MACE-MPA-0 (machine-learned potential) gives trigonal IrCoCu2Al6 (space group P-3m1) (P-3m1 order with 33% unlike pairs) a formation energy per atom of -0.49 eV per atom.

r2SCAN predicts that monoclinic Pb6S2SeTe3 (space group C2/m) (+1.5% biaxial strain in the (001) plane, other dimensions held) has a mean NN distance of 3.112 Å, a shortest center-to-vertex distance in the Pb coordination polyhedron of 3.058 Å and a d_max from Pb to its first coordination shell of 3.290 Å.

SevenNet-l3i5 (machine-learned potential) predicts that monoclinic Cu2ZnGa2S5 (space group Cm) (+2.4% biaxial strain in the (010) plane, other dimensions held) has a strain energy E_s of 10.82 meV atom⁻¹ and a mean in-plane stress σ_∥ (positive = tensile) of 3.553 GPa.

rigid-ion Morse (force field) gives NiZrO3 (space group R-3) a cell volume per atom of 11.7 A^3/atom.

SevenNet-0 (machine-learned potential) predicts that monoclinic TaNb2BiO10 (space group Cm) (at 8 GPa) has a cell volume per atom of 13.3 A^3/atom.

r2SCAN predicts that Ta5WNb6 (space group Immm) has a DOS within ~0.4 eV of E_F of 1.242 states/eV per atom, a G_H of 53.84 GPa, a modulus of elasticity (Hill average) of 148.0 GPa, a polycrystalline Poisson's ratio ν (Hill average) of 0.374, a polycrystalline longitudinal elastic wave velocity v_l of 4.582 km s⁻¹ and a polycrystalline transverse sound velocity of 2.053 km s⁻¹.

BEEF-vdW gives rhombohedral CdTl4P4Se (space group R3m) (+3.6% uniaxial strain along [1-100], other dimensions held) a strain energy E_s of 8.043 meV atom⁻¹ and a uniaxial tensile stress (negative in compression) of 2.421 GPa.

rVV10 gives orthorhombic Si2C3 (space group Imma) (+2.4% biaxial strain in the (010) plane, other dimensions held) a strain energy E_s of 21.93 meV atom⁻¹ and a mean in-plane stress σ_∥ (positive = tensile) of 12.14 GPa.

r2SCAN+D3(BJ)-ATM gives triclinic C10H10Cl2HgN6O2 (space group P-1) (remark: doubtful) a directionally averaged hole effective mass (harmonic mean) of 2.079 m_0.

r2SCAN+D3(BJ) gives monoclinic RuS4 (space group C2/c) a formation energy per atom of 0.07 eV per atom.

PBEsol gives tetragonal Cu5Ni (space group P4/mmm) a formation energy per atom of 0.01 eV per atom.

LDA (VWN) predicts that fcc Fe (space group Fm-3m) has a DOS within ~0.2 eV of E_F of 1.519 states/eV per atom, an average v_F of 2.582 10⁵ m/s, a spin polarisation of the electronic states near the Fermi level of -41.23 % and a maximum atom-resolved spin moment of 2.506 μB. Experimentally, Fe (Fm-3m) has an ordered moment of 0.7 μB (γ, for Fe, neutron diffraction).

PET-OMAD-S (machine-learned potential) predicts that tetragonal TaIr3Al2 (space group P4/mmm) (at 5 GPa) has a cell volume per atom of 13.8 A^3/atom.

rev-vdW-DF2 gives trigonal HfSn4S4Se6 (space group P3m1) a cell volume per atom of 24.8 A^3/atom.

r2SCAN predicts that Mo6Co7 mu phase (+2.4% uniaxial strain along [0001]) has a DOS within ~0.4 eV of E_F of 1.103 states/eV per atom, a spin polarisation of the electronic states near the Fermi level of -22.49 %, a maximum atom-resolved spin moment of 1.829 μB, a strain energy E_s of 6.348 meV atom⁻¹ and a uniaxial tensile stress (negative in compression) of 6.423 GPa.

PET-OMat-S (machine-learned potential) predicts that tetragonal HfTaO4 (space group P-421m) has a cell volume per atom of 12.4 A^3/atom.

HSE06 predicts that HfFeBC (space group P4/nmm) (+4.5% biaxial strain in the (001) plane) (remark: not the ground state) has a net spin moment of 0.46 Bohr magnetons per atom.

PBEsol gives tetragonal Sr2Ni4Si3 (space group I-4m2) (remark: doubtful) a DOS within ~0.2 eV of E_F of 0.805 states/eV per atom.

PBEsol+SOC gives cubic RuFeCoGa (space group F-43m) a net spin moment of 1.06 Bohr magnetons per atom.

r2SCAN gives hexagonal EuPt (space group P63/mmc) a C12 of 52.73 GPa, a C13 of 57.70 GPa, a C33 of 147.5 GPa, a C44 of 30.04 GPa, a maximum atom-resolved spin moment of 6.810 μB and a polycrystalline Poisson's ratio ν (Hill average) of 0.332.

LDA predicts that rhombohedral HfTaC2 (space group R-3m) (-3% biaxial strain in the (10-10) plane) has a DOS within ~0.2 eV of E_F of 0.268 states/eV per atom and an average v_F of 7.362 10⁵ m/s.

r2SCAN predicts that Sc5AgSe8 (space group I-4) has a directionally averaged hole effective mass (harmonic mean) of 0.776 m_0.

r2SCAN gives La5As4Sb (space group I4/mmm) a ρ of 6.002 g/cm³, a mean NN distance of 3.086 Å, a lattice parameter a of 4.440 Å, a lattice constant c of 31.33 Å and a ⟨d_NN⟩ (Sb site, 6-fold coordination) of 3.176 Å.

PET-OMat-S (machine-learned potential) gives stannite Cu2HgSnSe4 (space group I-42m) (-2% biaxial strain in the (001) plane) a cell volume per atom of 25.1 A^3/atom. In experiments on unstrained Cu2HgSnSe4 (I-42m), the volume is 24.25 Å³/atom (diffraction).

LDA predicts that alpha-CF4 (at 3 GPa) (remark: doubtful) has a directionally averaged hole effective mass (harmonic mean) of 6.820 m_0.

PBEsol+DMFT predicts that trigonal AgCoRhF6 (space group P312) has a largest lasting magnetic moment of any d shell in the paramagnetic regime of 2.930 μB and a max. d-shell μ_inst of 2.942 μB.

LDA (VWN) predicts that trigonal ordered MoSSe0.5Te0.5 (space group P3m1) has a directionally averaged hole effective mass (harmonic mean) of 1.048 m_0.

r2SCAN+D3(BJ)-ATM predicts that triclinic ordered Zr0.5Ti1.5B (space group P-1) (-0.75% biaxial strain in the (100) plane) has a DOS within ~0.4 eV of E_F of 0.671 states/eV per atom, a strain energy E_s of 1.666 meV atom⁻¹ and a mean in-plane stress σ_∥ (positive = tensile) of -2.623 GPa.

PBEsol gives Hf2ZrTiO8 (space group Pm) (+1% uniaxial strain along [001]) a directionally averaged hole effective mass (harmonic mean) of 2.724 m_0, a strain energy E_s of 0.224 meV atom⁻¹ and a uniaxial tensile stress (negative in compression) of 0.421 GPa.

Stillinger-Weber (force field) gives Zn2Hg2SSe2Te (space group Amm2) (remark: without LO-TO splitting) a highest Γ-point phonon frequency of 402 cm^-1.

PBEsol+SOC predicts that cubic TaPt3 (space group Fm-3m) has a lowest q = 0 optical phonon frequency ν_opt (minus sign if imaginary) of 91.09 cm^-1.

r2SCAN predicts that tetragonal Zr8W (space group I4/mmm) (+0.5% biaxial strain in the (001) plane) has a strain along the (001) plane normal of -0.608 %.